Simulation summary

Bi2AuZr6 [No. 189]
functional: DFT-r2SCAN
volumetric mass density: 9.29 g/cm³
decomposition energy ΔE_d (compound minus competing phases): -25 meV/atom
atomisation energy per atom: 5.14 eV per atom
DOS(E_F): 0.63 per eV per atom

Be32AsSe31 [No. 215]
functional: DFT-r2SCAN
V/N: 17 Å³ per atom

(0001) hexagonal perovskite Nb4Ba5O15 surface
functional: DFT-r2SCAN
depth of the conduction band minimum below the vacuum level in semilocal DFT: 1.90 eV
ionisation energy I at the semilocal level: 5.20 eV

Mn3O2F4 [No. 136]
functional: r2SCAN+U
G: 40 GPa
E: 106 GPa

(001) Cd2Cu2Ba2S5 surface [No. 12]
functional: DFT-r2SCAN
surface energy: 0.4 J/m^2

(120) VRbO3 surface [No. 57]
functional: DFT-r2SCAN
ionization potential (IP): 6.9 eV

Al2CuAgTe2Se2 [No. 5]
functional: r2SCAN+rVV10
G: 22 GPa
E: 58 GPa

Cr2BaO4 [No. 59]
functional: DFT-r2SCAN
V/N: 13 Å³ per atom
experiment: volume = 13.37 Å³/atom (diffraction)

Ta18HgGe11 [C2]
functional: DFT-r2SCAN
ΔE_f: -0.3 eV per atom

Ba2La3Si3O12F [P63/m]
functional: DFT-r2SCAN
computed electronic band gap: 5.3 eV

Ga2Zn3CdAg2S8 [No. 1]
functional: r2SCAN+rVV10
volumetric mass density: 4.56 g/cm³
decomposition energy ΔE_d (compound minus competing phases): 8 meV/atom
atomisation energy per atom: 3.48 eV per atom

MgAg2GeSe4 [No. 82]
functional: r2SCAN+rVV10
volumetric mass density: 5.13 g/cm³
decomposition energy ΔE_d (compound minus competing phases): 29 meV/atom
atomisation energy per atom: 3.40 eV per atom

ordered Mg0.75Zn0.25Te [No. 25]
functional: r2SCAN+rVV10
V/N: 32 Å³ per atom

VInO4-I
functional: r2SCAN+rVV10
net magnetization: 0.0 μB/atom

Heusler AlTiNi2
functional: DFT-r2SCAN
elongation of the equilibrium crystal shape: 1
flatness of the equilibrium crystal habit: 1
⟨γ⟩_Wulff: 1.993 J/m^2
nanoparticle formation energy (size 5 nm): -0.431 eV per atom
particle sphericity from the Wulff construction: 0.91

Zn2CaAs2 [No. 164]
functional: r2SCANh
computed electronic band gap: 1.4 eV

Cu2BeGeS4 [I-4]
functional: DFT-r2SCAN
high-frequency dielectric constant ε_∞ (r2SCAN): 7.86

Y5PS4 [I4/m]
functional: r2SCAN+rVV10
volumetric mass density: 4.71 g/cm³
decomposition energy ΔE_d (compound minus competing phases): 1 meV/atom
atomisation energy per atom: 6.02 eV per atom
DOS(E_F): 0.42 per eV per atom

In26BiN27 [No. 216]
functional: r2SCANh
V/N: 16 Å³ per atom

Sc2Hf3N4 [P-3m1]
functional: DFT-PBEsol
V/N: 13 Å³ per atom

Zn2MnGeO6 [R3]
functional: r2SCAN+U
computed minimum direct band gap: 2.50 eV

Ir2Ba4O9 [No. 150]
functional: DFT-r2SCAN
remark: the magnetic order is undecided
net magnetization: 0.0 μB/atom

Sc3S2 [R-3m], (01-18) surface
functional: r2SCAN+rVV10
work function φ: 3.0 eV

(11-20) Al3Ta5C surface [No. 193]
functional: DFT-r2SCAN
work function φ: 4.6 eV

BiAlB2O6 [No. 148]
functional: derived from HSE06, and from the study of self-trapping (r2SCAN, with the carrier's self-interaction removed), with any spin-orbit correction
computed conduction band minimum relative to the small hole polaron level, with any spin-orbit correction to E_g: 3.11 eV

(131) Au2Pd3Ba surface [No. 65]
functional: DFT-r2SCAN
surface energy: 1.1 J/m^2

Zr3SiO8 [No. 121]
functional: PBE0
computed minimum direct band gap: 6.68 eV
volumetric mass density: 5.59 g/cm³
decomposition energy ΔE_d (compound minus competing phases): 53 meV/atom

Sc3Cu3Sb4 [I-43d], (411) surface
functional: DFT-r2SCAN
surface energy: 0.9 J/m^2

(11-20) Ga2CoZr6 surface [No. 189]
functional: DFT-r2SCAN
surface energy: 1.7 J/m^2

Ti3Co2Ga3 [P-4m2]
functional: DFT-r2SCAN
largest atomic magnetic moment: 1.03 μ_B
saturation magnetic polarisation J_s: 0.11 T
modulus of the electron spin polarization P(E_F): 53 %

Sn2Ca5As6 [No. 55]
functional: DFT-r2SCAN
bulk modulus K: 48 GPa

Zn2OSe [No. 122]
functional: r2SCANh
net magnetization: 0.0 μB/atom